Calculated properties

MACE-MPA-0+D3(BJ) (machine-learned potential) predicts that SnSSe in Pmc21 has a volume per atom of 23.9 Å³ per atom. PET-MAD-S 1.6 (machine-learned potential) gives IrCuMgGa in I-4m2 (remark: without LO-TO splitting) an ω_max(Γ) of 328 cm-1. LDA+U gives CsKMoBr6 in F-43m (in the CsKUBr6 lattice) a total magnetic moment per atom of 0.22 μB per atom. DFT (r2SCAN) predicts that HgZn3S2Se2 in Pmm2 has a directionally averaged hole effective mass (harmonic mean) of 0.300 mₑ, a Voigt–Reuss–Hill shear modulus of 25.65 GPa, a modulus of elasticity (Hill average) of 68.23 GPa, a Poisson's ratio (Voigt–Reuss–Hill average) of 0.330 and a polycrystalline P-wave velocity of 4.217 km s⁻¹. DFT (r2SCAN) predicts that As2S2Se in R-3m (+1.5% biaxial strain parallel to (0001)) has an electron band mass of 0.19 mₑ. DFT (LDA) gives C32H34N2O2S2 in P-1 (pressure: 3 GPa) a volume per atom of 7.3 Å³ per atom. In experiments on C32H34N2O2S2 (P-1) at ambient pressure, the volume is 9.44 Å³/atom (173 K, diffraction). DFT (r2SCAN) predicts that RuRhNiIr in Cmm2 has a ΔHf of 0.36 eV atom⁻¹. PET-OMat-S (machine-learned potential) predicts that BaGe3O4 in P-62c (+1.6% biaxial strain parallel to (10-10)) has a volume per atom of 18.0 Å³ per atom. hybrid DFT (HSE06) predicts that HfZnGa in P63/mmc (in the TiZnGa lattice) has a calculated band gap Eg of 0.00 eV. DFT (LDA) gives W3TaSi8 in Cmmm a calculated band gap Eg of 0.00 eV. DFT (r2SCAN) gives tungsten digermanide in P6222 a volume per atom of 15.1 Å³ per atom. LAK predicts that AlO in Imm2 (-3% biaxial strain in the (010) plane, other dimensions held) has an electron band mass of 0.67 mₑ. GAM gives MgCd2ZnSe4 in P-42m a K0 of 41 GPa. CHGNet 0.3.0 (machine-learned potential) predicts that Zr2InN in P63/mmc (+1% uniaxial strain along [0001]) has a strain-induced change in total energy of 0.363 meV atom⁻¹ and a uniaxial stress σ (positive in tension) of 0.616 GPa. RPA@r²SCAN gives Na2GeN2 in C2/m (remark: doubtful: it includes the strain energy of another functional's geometry) a ΔHf of 0.05 eV atom⁻¹. TM predicts that CdPd5Zn2 in P42/mmc has an average DOS within approximately ±0.4 eV of the Fermi level of 0.365 states/eV per atom.